Calculated properties

With PBEsol, we obtain for tetragonal HgMnTe2 (P-4m2, No. 115) (biaxially strained by +1.5% in the (001) plane) a largest single-site spin moment (m_max) of 4.149 μB.
With PBE, we obtain for trigonal MgZnO2 (P3m1, No. 156) (biaxially strained by +1% in the (10-10) plane) a cell volume per atom of 12.4 Å³/atom.
With PBE, we obtain for rhombohedral Mn2SeTe (R3m, No. 160) (FM) (remark: doubtful) a density of electronic states g(E) within roughly 0.4 eV on either side of the Fermi level of 0.521 states/eV per atom and a spin polarization near the Fermi level of -31.93 %.
Calculations on cubic RbPbBr3 (Pm-3m, No. 221) with LDA (remark: without LO-TO splitting) yield an ω_max(Γ) of 115 cm^-1.
With PBEsol, we obtain for orthorhombic AlTaO4 (Cmc21, No. 36) ((001)-plane biaxial strain: +1.5%, cell clamped out of plane) a strain-induced change in total energy of 6.694 meV per atom and an average in-plane stress (tensile positive) of 5.829 GPa.
Calculations on MgTiGeO5 (Amm2) with r²SCAN+rVV10 (remark: doubtful: it includes the strain energy of another functional's geometry) yield an enthalpy of formation of -2.70 eV/atom.
Experiment gives unstrained SiO2 (quartz, P3121) a band gap of 9.0 eV (approximate). With RPBE, we obtain for SiO2 (Ima2) (-1% biaxial strain in the (001) plane) a calculated bandgap energy of 5.71 eV.
In experiments on Al0.2Ga0.8N (alloy, P63mc), the band gap is 3.81 eV (film, photoluminescence peak). Calculations on rhombohedral Ga4AlN5 (R-3m, No. 166) with BLYP yield a calculated bandgap energy of 0.33 eV.
Calculations on monoclinic Sc2GeSnO7 (Cm, No. 8) with MACE-MPA-0 (machine-learned potential) yield a lowest zone-center optical phonon frequency (negative if imaginary) of 35.33 cm^-1.
With LDA, we obtain for tetragonal ZnSnO2 (P4mm, No. 99) a cell volume per atom of 16.1 Å³/atom.
With PET-OMat-S (machine-learned potential), we obtain for hexagonal Ba3C (P63/mcm, No. 193) (biaxially strained by +0.5% in the (0001) plane) a strain-induced change in total energy of 0.234 meV per atom and an average in-plane stress (tensile positive) of 0.145 GPa.
With revPBE, we obtain for cubic PbHfO3 (Pm-3m) an orientationally averaged effective hole mass (harmonic average) of 0.462 m₀.